LiTaO3 (lithium tantalate) (Pnma) was studied in GLLB-SC, where its effective mass of electrons equals 1.33 m_e.

Within LDA, Ag2InGaTe4 (Fmm2) (+2.4% uniaxial deformation along [010]) is found to have a strain energy of 2.290 meV atom⁻¹ and a uniaxial stress (tension positive) of 1.049 GPa.

Ti8C5 (R-3m) (+1.5% uniaxial deformation along [0001]) was studied in PBE, where its avg. transverse strain εT equals -0.258 %.

TaNb3N4 (P3m1) was studied in MACE-MPA-0 (machine-learned potential), where its lowest ω_opt(Γ) (< 0 if imaginary) equals 60.78 1/cm.

Within RPBE, Ti6BiSb (P-6m2) is found to have an atomic volume of 19.0 Å^3/atom.

Within GFN1-xTB (tight binding), titanium dioxide(B) (C2/m) (biaxially strained by +1.5% in the (001) plane) is found to have an atomic volume of 10.8 Å^3/atom. Experiment gives unstrained TiO2 (P42/mnm) a volume of 10.40 Å³/atom (diffraction).

Within LDA, In2TeS (P2_1/m) (remark: doubtful: it includes the strain energy of another functional's geometry) is found to have a total energy with respect to the Fmmm-ordered phase of -15.26 meV atom⁻¹.

Within GFN1-xTB (tight binding), 10H-silicon carbide (P3m1) (+2% uniaxial deformation along [1-100]) is found to have an effective mass of electrons of 0.61 m_e. In the lab, unstrained SiC (alpha, wurtzite, P63mc) shows an electron mass of 0.6 m_e (300 K).

Sn3Se4Te2 (P-3m1) (+2% biaxial strain parallel to (0001), zero out-of-plane strain) was studied in PBE+D3(BJ), where its mean nearest-neighbour (NN) spacing equals 2.830 Å, its minimum first-shell distance around Sn equals 2.770 Å and its longest Sn bond length in the first coordination shell equals 2.941 Å.

GeSb2S4 (R3m) was studied in rVV10 (remark: doubtful: the gap is so narrow that the bands may be inverted), where its effective mass of electrons equals 2.85 m_e.

anatase-type zirconia was studied in PBE0+D3(BJ)-ATM, where its calculated Eg equals 6.33 eV. Experimentally, ZrO2 (phase not stated) has a band gap of 5.8 eV.

Within LDA, SnBi4Te7 (P-3m1) is found to have a calculated Eg of 0.21 eV.

WGeO4 (P4/mmm) was studied in AM05, where its mean density of states in a window of roughly ±0.2 eV centred on EF equals 0.534 states/eV per atom.

anti-Ruddlesden-Popper Sr4P2O (biaxially strained by +3% in the (001) plane) was studied in PET-OMAD-S (machine-learned potential), where its atomic volume equals 26.8 Å^3/atom.

Within PBE, NbWO4 (Cmmm) is found to have a mean density of states in a window of roughly ±0.2 eV centred on EF of 0.517 states/eV per atom, a Voigt–Reuss–Hill shear modulus of 121.9 GPa and a Young's modulus (Voigt–Reuss–Hill average) of 315.8 GPa.

AgIn (P3m1) (biaxially strained by +2.4% in the (0001) plane) was studied in PBEsol (remark: doubtful: the k-mesh, or the interpolation on it, may be too coarse), where its mean density of states in a window of roughly ±0.2 eV centred on EF equals 0.341 states/eV per atom.

LaNbO4 (lanthanum niobate) (Cmmm) was studied in PBE, where its harmonic mean of the directional hole effective masses equals 1.354 m_e.

Within SevenNet-l3i5 (machine-learned potential), Al2S3 (aluminum sulfide) (R-3c) (+3% biaxial strain parallel to (0001), zero out-of-plane strain) (remark: without LO-TO splitting) is found to have a highest Γ-point phonon frequency of 389 1/cm.

Within PBEsol, ZrTiO4 (zirconium titanate) (Pmn2_1) (applied [100]–[010] shear of +4.5%) is found to have a calculated Eg of 3.33 eV. Experimentally, unstrained ZrTiO4 (alloy, Pbcn) has a band gap of 3.65 eV (diffuse reflectance at room temperature).

Within PBE, Sc2Ni3C6 (Cmmm) is found to have a maximum site-projected spin moment of 0.000 Bohr magnetons.

Within PBE, MnCoNi4Al4 (P4mm) (biaxially strained by +2% in the (001) plane) is found to have a strain component in the direction normal to (001) of -2.443 %.

Within PBEsol, ZrVC2 (P4/mmm) is found to have a density of 6.375 g/cm3, a mean nearest-neighbour (NN) spacing of 2.188 Å, a cell length a of 3.145 Å, a length of lattice vector c of 4.377 Å and an average distance from the V site to its 6 nearest neighbors of 2.212 Å.

Within r²SCAN, Rb5Mn2FeO6 (I-42d) is found to have a net spin moment of 0.36 Bohr magnetons per atom.

Sc2InAl2N5 (R3m) (R3m atomic arrangement with 25% mixed pairs) was studied in PBEsol, where its E − E(R-3m order, 0% unlike pairs) equals -18.47 meV atom⁻¹.